| Crystal | Space group | System | measured | Method | Remark | Result |
|---|---|---|---|---|---|---|
| Be3MgO4 | I-42m | - | - | HSE | - | calculated minimum direct energy gap 7.715 eV |
| CdO4Sn3 | C2/m | - | - | GGA-PBE | - | calculated band-gap energy 0.62 eV |
| NbO5Ta | Pm | [100] axis strained by -2.25%, remaining dimensions unchanged | - | PBE0 | - | calculated band-gap energy 3.79 eV |
| O8Si3Sn | P2/m | - | - | r²SCAN | - | average volume per atom 8.8 Å3/atom |
| BaO2Sn | P4mm | keeping the PbSnO2 lattice | - | rev-vdW-DF2 | - | nearest-neighbor distance averaged over all atoms 2.256 angstrom; average of the 4 shortest interatomic distances from the Ba site 2.557 angstrom |
| Bi2Te | P-3m1 | -0.75% biaxial strain parallel to (0001) | - | GGA-PBE | - | out-of-plane strain ε_⊥ for the (0001) orientation 0.935 % |
| Zr2S3Te | P3m1 | - | - | PBE+D3(BJ) | - | formation energy from the elements -1.46 eV atom⁻¹ |
| Nb2O5 | Pmmn | - | Nb2O5 (C2/c): volume 11.91 Å³/atom (diffraction) | r²SCAN | - | average volume per atom 14.0 Å3/atom |
| S3SeW2 | P-6m2 | ordering with P-6m2 symmetry, 20% of pairs unlike | - | PBE+D3(BJ) | - | average volume per atom 18.0 Å3/atom |
| Pb4SSeTe2 | C2/m | - | - | PET-OMAD-S (machine-learned potential) | - | lowest optical-branch frequency at the BZ center (negative for an imaginary mode) 41.17 1/cm |
| zincblende CSi | - | at 2.5 gigapascals | CSi (3C, F-43m) at ambient pressure: smallest direct gap 6.0 eV (298 K) | PBE0@PBE | - | calculated minimum direct energy gap 6.412 eV |
| AgCo | P-6m2 | under uniaxial strain of -1% in the [11-20] direction | - | EAM (force field) | - | average volume per atom 14.2 Å3/atom |
| ReS4W | R3m | at 1.5 gigapascals | - | PBE+D3(BJ) | - | DOS near E_F (about ±0.2 eV) 0.621 states/eV per atom |
| Mg7V | Fm-3m | - | - | MACE-MPA-0 (machine-learned potential) | not the ground state | average volume per atom 21.7 Å3/atom |
| rutile-type F2Mg | - | +0.8% biaxial strain parallel to (001) | unstrained F2Mg (P42/mnm): volume 10.87 Å³/atom (diffraction) | CHGNet 0.3.0 (machine-learned potential) | - | average volume per atom 11.4 Å3/atom |
| HfN3V2 | P-3m1 | - | - | SevenNet-l3i5 (machine-learned potential) | - | formation energy from the elements -1.32 eV atom⁻¹ |
| O8Ru3Ti | P2/m | - | - | GGA-PBEsol | - | minimum first-shell distance around O 1.916 angstrom; longest center-to-vertex distance in the O coordination polyhedron 1.982 angstrom |
| CCrMo2N2 | Imm2 | - | - | MACE-MPA-0 (machine-learned potential) | - | average volume per atom 9.8 Å3/atom |
| Mg2O3Zn | P-3m1 | under uniaxial strain of -3.6% in the [0001] direction | - | PBE0 | - | calculated minimum direct energy gap 5.736 eV |
| AgCu2Sn | F-43m | - | - | PET-OMAD-S (machine-learned potential) | without LO-TO splitting | maximum zone-center phonon frequency (no LO-TO splitting) 163 1/cm |
| Ca2LaLiO12Ti4 | I4/mmm | at 4 gigapascals | - | PBE+U | - | calculated minimum direct energy gap 2.450 eV |
| Ge4Ir5Ni3 | Pmm2 | at 6 gigapascals | - | GGA-PBEsol | - | longest center-to-vertex distance in the Ni coordination polyhedron 3.076 angstrom; volumetric strain -2.320 % |
| GeMg2O4Sn | Cm | under uniaxial strain of -2% in the [100] direction | - | rev-vdW-DF2 | - | average volume per atom 12.9 Å3/atom |
| Al2S3 | R-3c | - | - | PET-OMAD-S (machine-learned potential) | - | average volume per atom 17.1 Å3/atom |
| CdO2Zn | P3m1 | - | - | MACE-MPA-0+D3(BJ) (machine-learned potential) | - | average volume per atom 14.2 Å3/atom |
| CdSeTeZn | P3m1 | - | - | PET-MAD-S 1.6 (machine-learned potential) | - | formation energy from the elements -0.69 eV atom⁻¹ |
| beta-AlLi | Fd-3m | - | - | GGA-PBEsol | without LO-TO splitting | maximum zone-center phonon frequency (no LO-TO splitting) 368 1/cm |
| Ni | Fm-3m | spins ferromagnetic | Ni (Fm-3m): saturation moment per atom 0.62 μB (experimental value quoted from the CRC Handbook) | GGA-PBEsol | - | net magnetization 0.61 μ_B/atom |
| AsIn2P | R3m | under uniaxial strain of +1% in the [11-20] direction | - | MACE-MPA-0 (machine-learned potential) | - | strain-induced change in total energy 0.578 meV atom⁻¹; uniaxial stress (tension positive) 0.657 GPa |
| CNa4S6Si | C2 | - | - | PBE0@PBE | - | calculated band-gap energy 3.15 eV |
| Cr5AgGa3 | P63/mcm | - | - | GGA-PBE | - | unit-cell edge length a 7.554 angstrom; c lattice constant 5.200 angstrom |
| CoF6FeLi | P321 | - | - | PBE+U | - | unit-cell edge length a 8.768 angstrom; c lattice constant 4.636 angstrom |